Calculated properties

monoclinic ordered Ta1.6Nb0.4B (space group No. 12) / SevenNet-0 (machine-learned potential) / bulk modulus B 168 GPa
tetragonal RuCuAl2 (space group No. 123) / PBEsol (remark: doubtful: it includes the strain energy of another functional's geometry) / formation enthalpy -0.5 eV per atom
EuAl4 (space group I4/mmm) / r²SCAN (remark: doubtful) / spin polarization near the Fermi level 30.46 %
rammelsbergite (NiAs2), ε_[010] = +3.6%, uniaxial / PBEsol / lattice parameter a 4.663 Å / b lattice parameter 5.961 Å / unit cell dimension c 3.517 Å / mass density 7.086 g/cm3 / mean distance to the closest neighbouring atom 2.375 Å / minimum first-shell coordination distance d_min of Ni 2.375 Å; vs measured: NiAs2 (Pnnm): a = 4.758, b = 5.795, c = 3.544 Å (diffraction, on the paper's own axes); unstrained NiAs2 (marcasite, Pnnm): density 7.088 g/cm³ (298 K)
orthorhombic CSiO4 (space group No. 65) / GW (G₀W₀@PBE) / calculated band gap Eg 3.0 eV
trigonal ordered W0.25Mo0.75Se0.5Te1.5 (space group No. 156), biaxially strained by +4.5% in the (0001) plane / rev-vdW-DF2 / average volume per atom 26 A^3/atom
monoclinic VSnS4 (space group No. 10), biaxially strained by -1.5% in the (100) plane / PBE+D3(BJ) / electronic density of states near the Fermi level (within about 0.2 eV) 0.448 states/eV per atom / spin polarization near the Fermi level 62.93 % / largest single-site spin moment (m_max) 0.788 Bohr magnetons / strain energy 4.542 meV atom⁻¹ / average in-plane normal stress (+ tensile, − compressive) -2.344 GPa
orthorhombic NbW5 (space group No. 65) / rVV10 (remark: doubtful: it includes the strain energy of another functional's geometry) / formation enthalpy 0.0 eV per atom
rhombohedral Sc2F3Br3 (space group No. 146) / HSE06 / calculated band gap Eg 4.5 eV
orthorhombic HfMgZn4 (space group No. 51) / PBE / distance from Hf to its farthest first-shell neighbor 3.193 Å
Sr3TiRuO7 (space group I4mm), -1.5% biaxial strain in the (110) plane / PBEsol / lattice parameter a 3.862 Å / unit cell dimension c 20.07 Å / mass density 5.811 g/cm3 / mean distance to the closest neighbouring atom 2.078 Å / minimum first-shell coordination distance d_min of O 1.931 Å / distance from O to its farthest first-shell neighbor 2.011 Å
rhombohedral Zn2HfSnO6 (space group No. 146), biaxially strained by -1.6% in the (10-10) plane / r²SCAN / average electron effective mass 0.31 m0